Simulation summary

Compound & Space group & Case & Functional & Remark & Result & lab value \\
\hline
In3NAs2 & P3m1 & C substituting for N, 1 in 4 & r²SCAN & - & D(E) averaged from about 0.4 eV below to about 0.4 eV above E_F 0.142 states/eV per atom & - \\
(100)-oriented IrO4Pt surface & Cmmm & 6.4 Å thick layer & PBE & - & mean nearest-neighbor separation 1.992 Å; film thickness (nucleus to nucleus) 6.778 Å; minimum interatomic distance 1.980 Å & - \\
Pd2Si & P31m & V_Si^0 center (site 1 of 2), 27-atom host supercell, Pd-rich regime & PET-OMat-S (machine-learned potential) & - & defect formation energy 0.02 eV & - \\
PdTeSe & P3m1 & neutral Pd-on-Se antisite, 27-atom cell & PBE & - & D(E) averaged from about 0.4 eV below to about 0.4 eV above E_F 0.447 states/eV per atom & - \\
graphite (C) & P6_3/mmc & freestanding sheet, 2 monolayers & LDA & doubtful & work function 4.53 eV & C (monolayer graphene, P63/mmc): work function = 4.52 eV (monolayer, scanning Kelvin probe force microscopy) \\
ordered W0.75Mo0.25Se2 & Pmm2 & V_Se^0 center (site 4 of 4), 24-site supercell & r2SCAN+rVV10 & - & computed largest E_g near the Fermi energy 0.687 eV; computed HOMO-LUMO energy gap ΔE_HL 0.687 eV & - \\
monoclinic Ga2Se3 & - & V_Se^0 center (site 3 of 3), 30-atom host supercell, Se-rich regime & MS2 & doubtful: it includes the strain energy of another functional's geometry & defect formation energy 2.64 eV & - \\
SrLi4CTe & R3m & (11-20) surface, 6.4 Å film & PBE & doubtful: the cells may differ in a second way, such as a distortion that only some of them made, so their differences needn't come from the stated change & surface energy 0.41 J m⁻² & - \\
(11-20)-oriented Be2CdHgS4 surface & P3m1 & 7.5 Å thick layer & PBE0@PBE & - & computed energy gap 3.51 eV & - \\
O3Y2 & R-3c & La_Y center, 1/12 substitution & WC & doubtful: it includes the strain energy of another functional's geometry & energy of substitution 0.69 eV & - \\
AgKO2 & Cmcm & Sr_K center, 25% Sr doping & HSE06 & - & computed HOMO-LUMO energy gap ΔE_HL 0.157 eV; cell spin magnetic moment 0.997 μB; largest on-site spin moment 0.239 μB & - \\
LaScAl2O6 & Imm2 & (100) surface, 8.0 Å film & PBE & - & surface energy 1.45 J m⁻² & - \\
(100)-oriented Co2MoSi2Ti surface & Pmn2_1 & 5.4 Å thick layer & SevenNet-0 (machine-learned potential) & - & surface energy 2.23 J m⁻² & - \\
AuAlTe2 & P3m1 & (11-20) surface, 4.4 Å film & LDA & - & electron affinity χ 3.55 eV & - \\
vacancy-ordered double perovskite Cs2PbCl6 & Fm-3m & (110) surface, 15.3 Å film & MACE-MPA-0 (machine-learned potential) & - & surface energy 0.06 J m⁻² & - \\
NbSe2 & P6_3/mmc & freestanding sheet, 5 monolayers & LDA & - & D(E) averaged from about 0.2 eV below to about 0.2 eV above E_F 0.917 states/eV per atom & - \\
CuInP2Se6 & P-31c & freestanding sheet, 2 monolayers & PBE+D3 & - & E_vac − E_VBM 5.65 eV & - \\
(11-20)-oriented AsGeMgP surface & R3m & 8.0 Å thick layer & PBE+D3 & - & E_vac − E_VBM 4.95 eV & - \\
ordered SnSe0.5S1.5 & - & S_Se^0 center in a sheet, 36-site supercell & PBEsol & - & electron affinity χ 5.35 eV & - \\
F4KY & - & (11-20)-oriented film, thickness ≈ 8 Å, indices referred to the ordered cell & HSE06@PBE & - & computed min. direct gap 8.459 eV & - \\
S8Sn3Ti & R-3m & V_Sn^0 center, 24-site supercell & r2SCAN0 & - & computed largest E_g near the Fermi energy 2.540 eV; computed HOMO-LUMO energy gap ΔE_HL 2.540 eV & - \\
perovskite BaO3Sn & - & - & PBE & - & volume per atom 14.5 A^3/atom & volume = 13.87 Å³/atom (diffraction) \\
BN & P-6m2 & - & LDA & doubtful & reciprocal of the direction-averaged inverse hole effective mass 0.874 m_e & - \\
SiO2 & C2/c & N substituting for O (site 3 of 3), 4.17% N & PBEsol & - & cell spin magnetic moment 1 μB; largest on-site spin moment 0.529 μB & - \\